Computed values

formula & symmetry & system & method & remark & result & experiment \\
\hline
InGa$_3$Se$_2$S$_2$ & #156 & - & revTPSS & - & CBM effective mass 0.15 m_0 & - \\
MnPtPdNi$_5$ & #47 & - & SevenNet-0 (machine-learned potential) & - & compression modulus 173 GPa & - \\
cubic SrVO$_3$ & #221 & FM & PW91 & doubtful: it includes the strain energy of another functional's geometry & ΔH$_f$ -2.81 eV atom⁻¹ & - \\
InS & #58 & (100)-plane biaxial strain: +3.6%, cell clamped out of plane & PBE & - & harmonic average of the effective mass of holes over crystal directions 0.796 m_0; elastic strain energy 15.06 meV atom⁻¹; average in-plane normal stress (+ tensile, − compressive) 2.405 GPa & - \\
BiNbO$_4$ & #65 & - & optB88-vdW & - & harmonic average of the effective mass of holes over crystal directions 0.374 m_0 & - \\
Y3InN4 & Pm-3m & on the lattice of Sc3InN4 & PBE & - & calculated band-gap energy 0.37 eV & - \\
MgZnAl$_4$O$_8$ & #8 & - & PBE+D3 & - & CBM effective mass 0.36 m_0 & - \\
Y$_2$AlInN$_4$ & #119 & - & PET-MAD-S 1.6 (machine-learned potential) & without LO-TO splitting & maximum zone-center phonon frequency (no LO-TO splitting) 608 1/cm & - \\
ordered In$_{0.5}$Ga$_{0.5}$As & #166 & - & LAK & doubtful: it includes the strain energy of another functional's geometry & ΔH$_f$ 0.03 eV atom⁻¹ & - \\
orthorhombic MgGeN2 & Pna21 & - & BLYP+D3 & - & ΔH$_f$ -0.90 eV atom⁻¹ & - \\
ordered PbS$_{0.25}$Se$_{0.75}$ & #47 & - & PET-MAD-S 1.6 (machine-learned potential) & - & modulus of rigidity (Hill average) 23.43 GPa; Hill Young's modulus E$_H$ 60.69 GPa; polycrystalline Poisson's ratio ν (Hill average) 0.295; polycrystalline longitudinal sound velocity 3.196 km s⁻¹; transverse sound velocity v$_t$ of the polycrystalline aggregate 1.723 km s⁻¹; θ$_D$ from the mean sound velocity 186.7 K & - \\
Ba$_2$TiCrO$_6$ & #156 & - & PBE+U & - & unit-cell edge length a 5.728 Å; c-axis length 14.06 Å & - \\
YScAlN3 & P3m1 & on the lattice of YScGaN3 & PBEsol & - & modulus of rigidity (Hill average) 104.6 GPa; Hill Young's modulus E$_H$ 262.6 GPa; second-order elastic constant C$_{11}$ 330.6 GPa; second-order elastic constant C$_{12}$ 113.5 GPa; second-order elastic constant C$_{13}$ 82.45 GPa & - \\
AgO$_4$I & #121 & - & PBE+D3(BJ) & doubtful & ΔH$_f$ -0.12 eV atom⁻¹ & - \\
PtPdSe$_2$S$_2$ & #14 & ε$_{biax}$ = +1.6% in the (001) plane & PBEsol & - & harmonic average of the effective mass of holes over crystal directions 0.717 m_0; elastic strain energy 3.713 meV atom⁻¹; average in-plane normal stress (+ tensile, − compressive) 1.813 GPa & - \\
LaThW$_2$B$_8$ & #38 & ε$_{biax}$ = +0.75% in the (001) plane & r2SCAN & - & unit-cell edge length a 3.775 Å; b-axis lattice constant 7.614 Å; c-axis length 9.683 Å; mass density 9.845 g/cm³; ⟨d$_{NN}$⟩ 2.065 Å; shortest bond length from B to its first coordination sphere 1.743 Å & - \\
PdNiGeSi & #6 & ε$_{biax}$ = +3% in the (001) plane & PBEsol & - & density of electronic states g(E) within roughly 0.2 eV on either side of the Fermi level 0.258 states/eV per atom; elastic strain energy 16.45 meV atom⁻¹; average in-plane normal stress (+ tensile, − compressive) 6.072 GPa & - \\
Bi$_3$SbSe$_3$Te$_3$ & - & freestanding sheet & r2SCAN & doubtful & E$_{vac}$ − E$_{VBM}$ 5.55 eV & - \\
AgLiNb$_2$O$_6$ & #146 & - & PBE & - & ΔH$_f$ -2.23 eV atom⁻¹ & - \\
Zn$_2$Cd$_4$SeTe$_5$ & #25 & ε$_{biax}$ = +2.4% in the (010) plane & LDA & - & calculated band-gap energy 0.27 eV & - \\
ordered AlP$_{0.5}$As$_{0.5}$ & #160 & ε$_{biax}$ = +3.6% in the (0001) plane & PBE+D3(BJ) & - & calculated smallest direct gap 1.543 eV & - \\
InVC$_2$ & #160 & - & PBEsol & - & volume 13.6 Å³/atom & - \\
24R-SiC & - & ε$_{biax}$ = +0.8% in the (10$\bar{1}$0) plane & GFN1-xTB (tight binding) & - & calculated smallest direct gap 2.822 eV & unstrained SiC (cubic, F-43m): smallest direct gap = 6.0 eV (300 K) \\
MgSc$_2$S$_4$ thiospinel & - & (001)-plane biaxial strain: +3%, cell clamped out of plane & PBEsol & - & ⟨d$_{NN}$⟩ 2.530 Å; shortest bond length from Mg to its first coordination sphere 2.505 Å; d$_{max}$ from Mg to its first coordination shell 2.505 Å & - \\
OsFe$_3$B$_4$ & #6 & - & r2SCAN & - & net magnetic moment μ 0.75 μB/atom & - \\
B2 MgGd & - & - & PBEsol & - & largest on-site spin moment 6.960 μB; polycrystalline Poisson's ratio ν (Hill average) 0.279 & - \\
chalcopyrite ZnGeP2 & I-42d & - & LAK & - & calculated smallest direct gap 2.013 eV & smallest direct gap = 2.37 eV (chalcopyrite, 300 K, A transition, pseudodirect material) \\
NbRh & Pmma & -2% uniaxial strain along [010] & r2SCAN & doubtful & elastic strain energy 6.897 meV atom⁻¹ & - \\
PbGe7 & P3m1 & at 4 GPa & GFN1-xTB (tight binding) & - & DOS at the Fermi level 0.127 states/eV per atom & - \\
SrCaO2 & P-6m2 & - & PBEsol & without LO-TO splitting & maximum zone-center phonon frequency (no LO-TO splitting) 496 1/cm & - \\
Ni & #225 & - & PET-OMat-S (machine-learned potential) & - & volume 10.8 Å³/atom & volume = 10.94 Å³/atom (diffraction) \\
antifluorite Mg$_2$Pb & - & under 1.5 GPa pressure & GW (G0W0 from PBE) & - & calculated band-gap energy 0.19 eV & - \\